Computed values

compound & symmetry & case & functional & result & experiment \\
\hline
Sc4ZrC4 & I4/m & dilute O solute & r2SCAN meta-GGA & solution energy of O on the C site -8.09 eV; enthalpy of solution of O substituting for C at the solubility limit -1.25 eV; volume change per O atom substituting for C -2.7 Å3 & - \\
BaN$_2$Ti & #61 & - & r2SCAN+rVV10 & D$_{calc}$ 5.27 g/cm3; energy above the convex hull of competing phases 48 meV per atom; cohesive energy 5.73 eV per atom & - \\
O$_7$SiTiW & #4 & - & r2SCAN meta-GGA & D$_{calc}$ 3.71 g/cm3; energy above the convex hull of competing phases 81 meV per atom; cohesive energy 6.47 eV per atom & - \\
MgNi$_5$P$_2$ & #71 & - & r2SCAN meta-GGA & D$_{calc}$ 6.53 g/cm3; energy above the convex hull of competing phases 27 meV per atom; cohesive energy 4.46 eV per atom; density of states at the Fermi level 0.59 per eV per atom & - \\
GeNa$_3$Se$_2$Te & #14 & - & r2SCAN+rVV10 & magnetization M 0.0 μB/atom & - \\
Ca$_2$MgPd$_{13}$Si$_2$ & #123 & - & r2SCAN meta-GGA & bulk elastic modulus 135 GPa & - \\
ClHg$_2$I$_7$Mo$_3$ & #2 & - & r2SCAN+rVV10 & magnetization M 0.0 μB/atom & - \\
Mg8MnMo15O32 & P-1 & - & r2SCAN+U & modulus of elasticity in shear 47 GPa; E 127 GPa & - \\
Ba$_5$O$_6$Sr & #12 & - & r2SCAN meta-GGA & mean atomic volume 21 Å3/atom & - \\
PdPt3Pb4 & P-3m1 & (10-11) surface & r2SCAN meta-GGA & E$_{vac}$ − E$_F$ 4.2 eV & - \\
MgO$_6$V$_2$ & #148 & - & r2SCAN meta-GGA & magnetization M 0.0 μB/atom & - \\
Al$_3$ScTi$_2$ & #65 & (151) surface & DFT (PBEsol) & E$_{vac}$ − E$_F$ 3.9 eV & - \\
rhombohedral CaO$_4$U & - & - & r2SCAN meta-GGA & D$_{calc}$ 7.44 g/cm3; cohesive energy 6.63 eV per atom & density = 7.45 g/cm³ \\
RbGeI2Cl & Cm & - & G₀W₀@r2SCAN (with r2SCAN's spin-orbit coupling added) & smallest direct bandgap in single-shot GW (G₀W₀) with spin–orbit effects 1.26 eV; calculated G₀W₀+SOC gap difference E$_g$(direct) − E$_g$(fundamental) 0.00 eV & - \\
Ir$_2$NTa$_4$ & #227 & (100) surface & r2SCAN meta-GGA & surface energy σ 2.7 J m-2 & - \\
Au$_4$C$_2$Ti$_3$ & #166 & (0001) surface & r2SCAN meta-GGA & surface energy σ 0.8 J m-2 & - \\
Cd$_6$Ti$_2$V$_5$W$_5$ & #38 & - & r2SCAN meta-GGA & D$_{calc}$ 10.54 g/cm3; energy above the convex hull of competing phases 24 meV per atom; cohesive energy 4.43 eV per atom; density of states at the Fermi level 0.59 per eV per atom & - \\
BaBi$_{24}$Pd$_7$Rh & #146 & - & r2SCAN+rVV10 & bulk elastic modulus 70 GPa & - \\
LiTiV2F15 & R3c & - & r2SCAN+U+rVV10 & mean atomic volume 12 Å3/atom & - \\
Mn$_4$Rh$_3$Te$_4$ & #121 & - & r2SCAN meta-GGA & bulk elastic modulus 90 GPa & - \\
AlBCaO$_4$ & #62 & - & an estimate of Ce³⁺'s light (PBEsol ΔSCF and a learned potential's force constants, scaled to measurement) & estimated Ce³⁺ 5d→4f emission energy 3.01 eV & - \\
Pd$_9$TaTi$_6$ & #129 & - & r2SCAN meta-GGA & D$_{calc}$ 9.49 g/cm3; energy above the convex hull of competing phases 8 meV per atom; cohesive energy 5.13 eV per atom; density of states at the Fermi level 0.68 per eV per atom & - \\
Li2SrO2 & Pnma & - & r2SCAN meta-GGA & D$_{calc}$ 4.02 g/cm3; energy above the convex hull of competing phases 84 meV per atom; cohesive energy 4.42 eV per atom & - \\
AsIn$_2$P & #122 & elements: metals & r2SCAN+rVV10 & lowest E$_f$ (antisite pair) 3.14 eV & - \\
Fe$_4$HgMn & #63 & - & r2SCAN meta-GGA & mean atomic volume 14 Å3/atom & - \\
SiC & P-3m1 & - & HSE06 hybrid DFT & heat of formation -0.1 eV per atom & SiC (β, cubic, F-43m): formation enthalpy = -65.3 kJ/mol (298 K) \\
LuCuS2 & P3m1 & - & r2SCAN meta-GGA & heat of formation -1.6 eV per atom & - \\
β-Ga2Se3 & Cc & - & r2SCAN meta-GGA & modulus of elasticity in shear 23 GPa; E 57 GPa & Ga2Se3 (F-43m): Young's modulus = 60.5 GPa (Berkovich nanoindentation) \\
F$_3$HgK & #221 & - & r2SCAN meta-GGA & mean atomic volume 18 Å3/atom & F3HgK (Cmmm): volume = 17.15 Å³/atom (diffraction) \\
La4Gd12Al16O47 & Pm & - & HSE06 hybrid DFT & calculated E$_{gap}$ with SO coupling 2.72 eV & - \\
MgO$_4$V$_2$ & #141 & (110) surface & r2SCAN meta-GGA & ionization energy 3.5 eV & - \\
Bi$_3$In$_3$Se$_8$ & #166 & - & r2SCAN+rVV10 & mean atomic volume 30 Å3/atom & - \\